{"compound": "Cs2 O4 Si1 Zn1", "space_group": "Cm, No. 8", "method": "r2SCAN", "magnetic moment [μB per atom]": 0.0}
{"compound": "F6 Gd1 Na1 Rb2", "space_group": "I4/m, No. 87", "method": "r2SCAN", "calculated band gap [eV]": 6.3}
{"compound": "Ni5 Te6 Zr3", "space_group": "Cm, No. 8", "method": "r2SCAN+rVV10", "formation energy [eV per atom]": -0.6}
{"compound": "C2 Fe1 V2", "space_group": "Cmcm, No. 63", "method": "r2SCAN", "volume [Å³ per atom]": 9}
{"compound": "ordered TaTe0.5Se1.5", "space_group": "P3m1, No. 156", "method": "r2SCAN+rVV10", "density [g/cm³]": 8.48, "energy above competing phases [meV/atom]": 19, "cohesive energy [eV/atom]": 5.29, "states at Fermi level [per eV per atom]": 0.40}
{"compound": "La4IBrCl4", "space_group": "Cm", "method": "r2SCAN+rVV10", "magnetic moment [μB per atom]": 0.0}
{"compound": "Ca1 Fe1 O3", "space_group": "Pnma, No. 62", "method": "PBE", "largest atomic moment [μB]": 2.63, "magnetisation [T]": 0.74, "size of the spin polarisation at Fermi level [%]": 24, "lead of parallel spins over the best other order [meV per magnetic atom]": 25, "observed": "ordered moment = 3.5 μB (for Fe, the larger of two Fe moments, in a spiral model, at 15 K, by neutron diffraction, on a powder)"}
{"compound": "I3 Li5 O1", "space_group": "P4/mmm, No. 123", "method": "PBE", "energy above competing phases [meV/atom]": 40}
{"compound": "Ba8 Mn2 O9", "space_group": "P-3m1, No. 164", "method": "r2SCAN", "density [g/cm³]": 5.58, "energy above competing phases [meV/atom]": 73, "cohesive energy [eV/atom]": 5.02}
{"compound": "TaCo2Ni7", "space_group": "P4/nmm", "method": "r2SCAN", "volume [Å³ per atom]": 11}
{"compound": "In1 Pt2 Y1", "space_group": "P6_3/mmc, No. 194", "method": "PBE", "shear modulus [GPa]": 36.1, "Young's modulus [GPa]": 99}
{"compound": "Au1 Bi1 K2", "space_group": "Cmcm, No. 63", "method": "HSE06", "formation energy [eV per atom]": -0.5}
{"compound": "Mn(OH)3", "space_group": "Cc", "method": "r2SCAN+rVV10", "density [g/cm³]": 3.29, "energy above competing phases [meV/atom]": 37, "cohesive energy [eV/atom]": 4.14, "states at Fermi level [per eV per atom]": 0.03}
{"compound": "B8 Ir5 Na4 Pd3", "space_group": "P2, No. 3", "method": "r2SCAN", "volume [Å³ per atom]": 14}
{"compound": "Mg1 Zn6 Zr2", "space_group": "P6/mmm, No. 191", "method": "PBE", "formation energy [eV per atom]": -0.2}
{"compound": "Ge2SbTe2", "space_group": "P1", "method": "vdW-DF3-opt2", "calculated band gap [eV]": 0.2}
{"compound": "Cs1 Hg1 Se3 Y1", "space_group": "Cmcm, No. 63", "method": "PBE", "magnetic moment [μB per atom]": 0.0}
{"compound": "Cd4 Li1 Mg1 Tb1", "space_group": "I-4m2, No. 119", "method": "r2SCAN", "remark": "4f levels left out", "calculated band gap [eV]": 0.0}
{"compound": "BiVO4", "space_group": "P3221", "method": "PBE", "volume [Å³ per atom]": 18, "observed": "BiVO4 (Pbcn): volume = 13.51 Å³/atom (diffraction)"}
{"compound": "Ba2ZnO3", "space_group": "Cmcm", "method": "r2SCAN", "formation energy [eV per atom]": -2.3}
{"compound": "Br4 I2 Pd1 Rb2", "space_group": "I4/mmm, No. 139", "method": "r2SCAN+rVV10", "volume [Å³ per atom]": 33, "observed": "volume = 35.45 Å³/atom (diffraction)"}
{"compound": "Co1 Na3 O4", "space_group": "Pmn2_1, No. 31", "method": "r2SCAN", "volume [Å³ per atom]": 14}
{"compound": "orthorhombic LaTaO4", "method": "r2SCANh", "magnetic moment [μB per atom]": 0.0}
{"compound": "ordered CsIn0.5Ga0.5F3", "space_group": "Fm-3m, No. 225", "method": "HSE06", "calculated least direct gap [eV]": 5.26}